Simulation summary

[PBEsol+DMFT] CoNiPt2 (space group Pmmm), ordered Pmmm structure with 50% unlike-atom pairs: theoretical band gap = 0.00 eV
[BLYP] RuCu2 (space group P-3m1): volume = 13.4 Å³ per atom
[N12] Y3Sc2SiTe5 (space group C2/m), (010)-plane biaxial strain: +1.6%: theoretical band gap = 0.00 eV
[DFT-PBEsol] ordered InAlSb0.5P2.5 (space group I-4m2): formation energy = -0.14 eV per atom
[WC] BaSF (space group C2/m): volume = 22.1 Å³ per atom [observed: volume 22.68 Å³/atom (293 K, diffraction)]
[MVS] ordered Ba0.5Sr0.5MgAg (space group Fmm2): density of states within about 0.4 eV of the Fermi level = 0.622 states/eV per atom
[DFT-PBEsol] CoNiZrSi2 (space group F222): formation energy = -0.88 eV per atom
[DFT-r2SCAN] TiCuNi3Al (space group Amm2): formation energy = -0.38 eV per atom